orthorhombic MoPt (Pmma) by PBE => cell length a 4.502 Å, cell parameter along the b axis 2.749 Å, cell length c 4.968 Å, volumetric mass density 15.72 g/cc, mean NN distance 2.749 Å, separation of the closest pair of atoms 2.749 Å [measured: a = 4.475, b = 2.729, c = 4.914 Å (on the paper's own axes); MoPt (phase not stated): density 15.7 g/cm³ (approximate)]
molybdenite (MoS₂) (P6₃/mmc), Sb substituting for Mo (Sb(Mo)), x_Sb = 12.5% by rev-vdW-DF2 => cell length a 3.253 Å, cell length c 12.15 Å, average bond length at the dopant site (6 nearest neighbors) 2.542 Å, volume change per atom 3.948 %